Calculated properties

| Formula | Space group | System | Method | Remark | Result | measured |
|---|---|---|---|---|---|---|
| Ta2LaSi2 | I4/mmm | - | DFT (r2SCAN) | - | mean atomic volume 20 Å³ per atom | - |
| BaZnSb2 | P4/nmm | +0.8% biaxial strain in the (001) plane | PET-OMAD-S (machine-learned potential) | - | strain energy Es 0.915 meV per atom; average in-plane normal stress (+ tensile, − compressive) 0.624 GPa | - |
| CrRbSe2 | R-3m | ↑↑↓↓ spin order | HSEsol | - | calculated band gap 1.9 eV | - |
| TaCaO2 | C2/m | at the lattice parameters of CaVO2 | PBEsol+SOC | - | density of states N(E) averaged over approximately EF ± 0.4 eV 0.359 states/eV per atom | - |
| Ag2MgGeTe4 | P1 | - | DFT (r2SCAN) | - | energy relative to the ordered I-42m structure -0.036 meV per atom | - |
| In2Se3S2 | Cm | - | hybrid DFT (HSE06) | - | mean atomic volume 27 Å³ per atom | - |
| La3Ni2Sn7 | Cmmm | - | SevenNet-l3i5 (machine-learned potential) | - | enthalpy of formation -0.7 eV per atom | - |
| LiRu2Nb | Fm-3m | - | HSE12 | - | density of states N(E) averaged over approximately EF ± 0.2 eV 0.464 states/eV per atom; mean magnitude of the group velocity on the Fermi surface 6.385 10⁵ m/s | - |
| chalcopyrite MgSiN2 | - | (001)-plane biaxial strain: +1.2% | DFT-PBEsol | without LO-TO splitting | ω_max(Γ) 862 1/cm | unstrained MgSiN2 (wurtzite-derived orthorhombic, Pna21): highest zone-centre phonon 1026 cm⁻¹ (powder, Raman) |
| Bi3Se4 | R-3m | biaxially strained by -3% in the (0001) plane, cell otherwise fixed | mBEEF | - | density of states N(E) averaged over approximately EF ± 0.2 eV 0.474 states/eV per atom | - |
| SrSiOSe2 | P212121 | - | SevenNet-0 (machine-learned potential) | - | mean atomic volume 25 Å³ per atom | - |
| Al9Cu2 | P21/c | - | DFT (r2SCAN) | - | shortest Al–neighbor distance in the first coordination shell 2.461 Å; longest Al bond length in the first coordination shell 3.141 Å | - |
| Ga4CuPd3La2 | P-4m2 | - | DFT-PBEsol | - | enthalpy of formation -0.7 eV per atom | - |
| SnLaSr2O | P4/mmm | - | r2SCAN-L | - | density of states N(E) averaged over approximately EF ± 0.2 eV 0.487 states/eV per atom | - |
| rock-salt SnSe | Fm-3m | +2.25% biaxial strain in the (111) plane | hybrid DFT (HSE06) | - | strain energy Es 6.396 meV per atom; average in-plane normal stress (+ tensile, − compressive) 1.664 GPa | - |
| Mn3NbZn8 | P3m1 | at 15 GPa | DFT (LDA) | - | density of states N(E) averaged over approximately EF ± 0.4 eV 0.597 states/eV per atom; spin polarization near the Fermi level -37.41 % | - |
| RhFeBaO6 | P312 | at 4.5 GPa | DFT-PBEsol | doubtful | calculated band gap 0.0 eV | - |
| IrFeYSi2 | I-4m2 | (001)-plane biaxial strain: -1% | DFT-PBEsol | - | mean atomic volume 15 Å³ per atom | - |
| HgPbSeTe | P3m1 | at the lattice parameters of CdHgSeTe | DFT (r2SCAN) | - | calculated band gap 0.2 eV | - |
| ZnHgO2 | R-3m | (10-10)-plane biaxial strain: -1.6% | DFT (r2SCAN) | doubtful: a label or description may not fit the structure that was computed | mean atomic volume 13 Å³ per atom | - |
| V2NbS2Se4 | P3m1 | in the ferromagnetic phase | rev-vdW-DF2 | - | length of lattice vector a 3.321 Å; lattice parameter c 19.11 Å; crystallographic density Dx 5.227 g cm⁻³; ⟨dNN⟩ 2.488 Å | - |
| FeB2 | P6/mmm | at the lattice parameters of AlB2 | DFT-PBEsol | - | compression modulus 112 GPa | - |
| C17H15NO4 | P1 | at 4.5 GPa | r2SCAN+D4 | - | calculated minimum vertical band gap 2.400 eV | - |
| ZnFe2Si | P4/mmm | +1.5% [001] uniaxial strain | PBEsol+SOC | - | net spin moment 0.3 Bohr magnetons per atom | - |